When ferberite (FeWO4) [P2/c, No. 13] ([001] axis strained uniaxially by -1.6%) is calculated with PBE, the unit-cell parameter a is 4.747 angstrom, the b-axis lattice constant is 5.772 angstrom, the unit-cell parameter c is 4.910 angstrom, the ρ_calc is 7.497 g cm⁻³, the mean nearest-neighbour distance is 1.904 angstrom and the minimum distance from O to its nearest neighbors is 1.827 angstrom. In the lab, FeWO4 (P2/c) shows a = 4.742, b = 5.716, c = 4.971 Å (single crystal, 300 K, single-crystal XRD, on the paper's own axes). In the lab, unstrained FeWO4 (ferberite, P2/c) shows a density of 7.549 g/cm³ (X-ray).
We ran r2SCAN+D3(BJ) on PtSSe [P-3m1, No. 164] (P-3m1 ordering, 25% unlike pairs) (remark: doubtful) and found that its average DOS within approximately ±0.4 eV of the Fermi level is 0.152 states/eV per atom.